| compound | space group | case | experiment | theory | remark | result |
|---|---|---|---|---|---|---|
| wurtzite SiGe | - | - | Si0.5Ge0.5 (alloy, amorphous): optical gap = 1.45 eV (film, hydrogenated a-Si,Ge:H, about 50 at.% Ge, glow discharge, Tauc plot) | GW (G₀W₀@PBE) | - | calculated bandgap energy 0.80 eV |
| Sr2CaTi3O9 | P4/mmm | - | - | HSE06 | - | calculated bandgap energy 3.33 eV |
| tetragonal Ti₂ZrBa₃O₉ | P4/mmm, #123 | +3% biaxial strain in the (100) plane | - | LDA | - | conduction-band effective mass 0.62 m_0 |
| trigonal HfSeS | P3̄m1, #164 | +3% biaxial strain in the (0001) plane | - | PET-MAD-S 1.6+D3(BJ) (machine-learned potential) | - | strain energy 18.68 meV/atom; average in-plane stress (tensile positive) 4.038 GPa |
| zincblende AlP | - | on the lattice of GaP | - | WC | - | conduction-band effective mass 0.32 m_0 |
| WV3SeTe7 | Pm | - | - | r2SCAN | - | N(E) within ~0.4 eV of E_F 0.618 states/eV per atom |
| WSe₂ | - | 2D form, +1% biaxial strain in its plane | - | HSE06@PBE | - | calculated direct band gap 1.913 eV |
| BaSb₂Te₄ | - | 2D form, on the lattice of PbSb2Te4 | - | PBEsol | - | conduction-band effective mass 0.12 m_0 |
| RuCoNi2Si8 | P2/m | - | - | r2SCAN | - | N(E) within ~0.4 eV of E_F 0.232 states/eV per atom |
| 2H-SiC | P6₃mc, #186 | started as wurtzite | band gap = 3.3 eV (2H, indirect) | GW (G₀W₀@PBE) | - | calculated bandgap energy 3.14 eV |
| cubic PbZrSr₂O₆ | Fm3̄m, #225 | - | - | MACE-MPA-0 (machine-learned potential) | - | cell volume per atom 15.2 Å^3/atom |
| monoclinic Sn₅Ge₃ | Cm, #8 | +2% uniaxial strain along [010] | - | r2SCAN | - | cell volume per atom 30.7 Å^3/atom |
| cubic Cu₃MgO₄ | P4̄3m, #215 | - | - | MACE-MPA-0 (machine-learned potential) | - | bulk elastic modulus 121 GPa |
| Bi₅SbTe₉ | - | 2D form | - | PBEsol | - | unit cell dimension a 4.325 Å; unit cell dimension b 22.51 Å; average nearest-neighbor distance ⟨d_NN⟩ 3.055 Å; distance between the outermost atomic planes 7.529 Å; shortest Sb–X distance (X in the first shell) 2.955 Å; longest Sb bond length in the first coordination shell 3.183 Å |
| In4GaP5 | Imm2 | +3% uniaxial strain along [001], other dimensions held | unstrained Ga0.2In0.8P (alloy, F-43m): band gap = 1.54 eV (single crystal, 300 K, direct, absorption) | GLLB-SC | - | calculated bandgap energy 1.32 eV |
| orthorhombic Ti₃NbSi₂Ge₂ | Pmmm, #47 | +1% uniaxial strain along [001] | - | PBEsol | - | calculated bandgap energy 0.00 eV |
| monoclinic AlGa | C2/m, #12 | +2% biaxial strain in the (001) plane | - | r2SCAN | - | cell volume per atom 16.9 Å^3/atom |
| hexagonal B₂NAs | P6̄m2, #187 | - | - | rev-vdW-DF2 | - | ΔH_f 0.70 eV/atom |
| trigonal TiS₂ | P3̄m1, #164 | +2% biaxial strain in the (0001) plane | - | LDA | doubtful | N(E) within ~0.2 eV of E_F 0.179 states/eV per atom |
| trigonal CSi₅ | P3m1, #156 | - | - | LDA | - | ΔH_f 0.27 eV/atom |
| monoclinic ZnPdMg₄ | C2/m, #12 | +0.5% uniaxial strain along [010] | - | SevenNet-l3i5 (machine-learned potential) | doubtful: it relaxed to a cell whose proportions differ from the given one's by over 8% | strain energy 0.031 meV/atom; uniaxial stress (+ tensile, − compressive) 0.106 GPa |
| trigonal Pb₂Si₃C₅ | P3m1, #156 | - | - | PW91 | doubtful: it includes the strain energy of another functional's geometry | ΔH_f 0.68 eV/atom |
| magnetite (Fe₃O₄) | - | - | ordered moment = 4 μB (powder, for Fe, 298 K, A (tetrahedral) site, room temperature uncertain) | PBEsol | - | largest local spin magnetic moment μ_spin 3.357 Bohr magnetons |
| NaNiSe2 | C2/c | -1% biaxial strain in the (001) plane | - | PET-OMat-S (machine-learned potential) | doubtful: it relaxed to a cell whose proportions differ from the given one's by over 8% | cell volume per atom 21.4 Å^3/atom |
| hexagonal ZnSiN₂ | P6̄m2, #187 | - | - | PBE | - | second-order elastic constant C44 110.9 GPa; ν (Hill average) 0.354; longitudinal acoustic velocity (polycrystalline average) 7.299 km/s; isotropic aggregate V_S 3.470 km/s; θ_D from the mean sound velocity 532.1 K |
| monoclinic NiBrCl | Cc, #9 | - | - | rev-vdW-DF2 | - | ΔH_f -0.56 eV/atom |
| Sn2CSi | P3m1 | - | - | r2SCAN+rVV10 | - | N(E) within ~0.2 eV of E_F 0.320 states/eV per atom |
| alpha-Si₃N₄ | - | +2.4% biaxial strain in the (0001) plane | - | LDA | doubtful | m_h* (harmonic average over directions) 1.242 m_0 |
| half-Heusler NiHfSi | - | +3% biaxial strain in the (001) plane, other dimensions held | - | LDA | doubtful | conduction-band effective mass 0.73 m_0 |
| orthorhombic WSnO₅ | Pmc2₁, #26 | -0.8% biaxial strain in the (100) plane | - | PBE | - | conduction-band effective mass 0.73 m_0 |
| β-BiI | C2/m, #12 | +1.5% uniaxial strain along [100], other dimensions held | BiI (C2/m): electron mass = 0.15 m_e (2.6e+18 carriers per cm³, in the basal plane, Shubnikov-de Haas cyclotron mass) | r2SCAN+D3(BJ) | - | conduction-band effective mass 0.21 m_0 |
| monoclinic NbHfNO₃ | P2₁, #4 | - | - | MACE-MPA-0 (machine-learned potential) | - | bulk elastic modulus 171 GPa |